When PdTiGe (P-62m, hexagonal) is calculated with HSE06, the mean atomic volume is 15.4 Å3/atom. In the lab, it shows a volume of 15.52 Å³/atom (293 K, diffraction).

We ran r2SCAN on In11Hf5 (P4mm, tetragonal) and found that its mean atomic volume is 21.8 Å3/atom.